First-principles data

Mn6N in P-31m, -0.8% biaxial strain in the (0001) plane by PBEsol (remark: without LO-TO splitting) => highest optical phonon frequency at Γ 693 cm^-1
orthorhombic Sb<sub>2</sub>Se<sub>3</sub> in Pnma, #62, +2% uniaxial strain along [001], other dimensions held by rVV10 (remark: without LO-TO splitting) => highest optical phonon frequency at Γ 207 cm^-1 [measured: unstrained Sb2Se3 (orthorhombic Pbnm, Pnma): highest zone-centre phonon 213.3 cm⁻¹ (single crystal, Raman spectroscopy)]
HfIn<sub>3</sub>N<sub>4</sub> in Pm-3m, #221, -0.8% biaxial strain in the (110) plane by MACE-MPA-0 (machine-learned potential) (remark: without LO-TO splitting) => highest optical phonon frequency at Γ 420 cm^-1
Si in Ia-3, +1.5% biaxial strain in the (110) plane, other dimensions held by spline MEAM (force field) (remark: without LO-TO splitting) => highest optical phonon frequency at Γ 529 cm^-1 [measured: unstrained Si (diamond, Fd-3m): highest zone-centre phonon 519.5 cm⁻¹ (Raman)]
CsRbLi<sub>2</sub>Hg<sub>2</sub>S<sub>4</sub> in Cmm2, #35 by PET-MAD-S 1.6 (machine-learned potential) (remark: without LO-TO splitting) => highest optical phonon frequency at Γ 384 cm^-1
Na<sub>2</sub>LaBiSe<sub>4</sub> in P2/m, #10 by SOGGA11 (remark: without LO-TO splitting) => highest optical phonon frequency at Γ 189 cm^-1
In2AlNP2 in I-4m2 by PET-OMAD-S (machine-learned potential) (remark: without LO-TO splitting) => highest optical phonon frequency at Γ 466 cm^-1
Mg<sub>2</sub>ScNi<sub>3</sub> in P4/mmm, #123 by HSE06 (remark: without LO-TO splitting) => highest optical phonon frequency at Γ 339 cm^-1
CsRbSn<sub>2</sub>F<sub>6</sub> in Pm, #6, on the lattice of CsRbGe2F6 by HSE06 (remark: without LO-TO splitting) => highest optical phonon frequency at Γ 510 cm^-1
cubic BaSnF6 (barium hexafluorostannate) in Fm-3m, no. 225 by PBEsol (remark: without LO-TO splitting) => highest optical phonon frequency at Γ 582 cm^-1
HfSn2S5Se in P3m1, on the lattice of HfTi2S5Se by rVV10 (remark: without LO-TO splitting) => highest optical phonon frequency at Γ 368 cm^-1
H<sub>4</sub>SnNCl<sub>3</sub> in R3, #146, at 3 GPa by LDA (remark: without LO-TO splitting) => highest optical phonon frequency at Γ 3267 cm^-1
Si5C in P3m1, at 6 GPa by MEAM (force field) (remark: without LO-TO splitting) => highest optical phonon frequency at Γ 861 cm^-1
Mg<sub>2</sub>YSi<sub>2</sub> in P4/mmm, #123, +1.6% biaxial strain in the (001) plane by r2SCAN (remark: without LO-TO splitting) => highest optical phonon frequency at Γ 481 cm^-1
BeCN2 in I-4m2, +1% uniaxial strain along [001] by PBEsol (remark: without LO-TO splitting) => highest optical phonon frequency at Γ 2143 cm^-1
AuC<sub>2</sub>N<sub>3</sub> in Cmcm, #63, +2.4% biaxial strain in the (001) plane, other dimensions held by r2SCAN+D3(BJ) (remark: without LO-TO splitting) => highest optical phonon frequency at Γ 2430 cm^-1
LiCaIrH<sub>6</sub> in F-43m, #216 by PBEsol (remark: without LO-TO splitting) => highest optical phonon frequency at Γ 2059 cm^-1
SrTiPt<sub>2</sub>Ga in I-4m2, #119 by PBEsol (remark: without LO-TO splitting) => highest optical phonon frequency at Γ 249 cm^-1
Y<sub>4</sub>Te<sub>3</sub>S<sub>4</sub> in C2/m, #12, +3.6% shear strain between [100] and [010] by r2SCAN (remark: without LO-TO splitting) => highest optical phonon frequency at Γ 320 cm^-1
AgAlS<sub>2</sub> in P-4m2, #115 by MACE-MPA-0+D3(BJ) (machine-learned potential) (remark: without LO-TO splitting) => highest optical phonon frequency at Γ 467 cm^-1
SBr in Aea2, #41 by PET-OMat-S+D3(BJ) (machine-learned potential) (remark: doubtful: it relaxed to a cell whose proportions differ from the given one's by over 8%; without LO-TO splitting) => highest optical phonon frequency at Γ 559 cm^-1
PbSe<sub>2</sub> in Pa-3, #205, +1.2% biaxial strain in the (111) plane by HSE06 (remark: without LO-TO splitting) => highest optical phonon frequency at Γ 281 cm^-1
β-ZrSi by r2SCAN (remark: without LO-TO splitting) => highest optical phonon frequency at Γ 400 cm^-1
MgZn<sub>4</sub>SeTe<sub>4</sub> in Imm2, #44, -2.4% uniaxial strain along [001] by r2SCAN (remark: without LO-TO splitting) => highest optical phonon frequency at Γ 304 cm^-1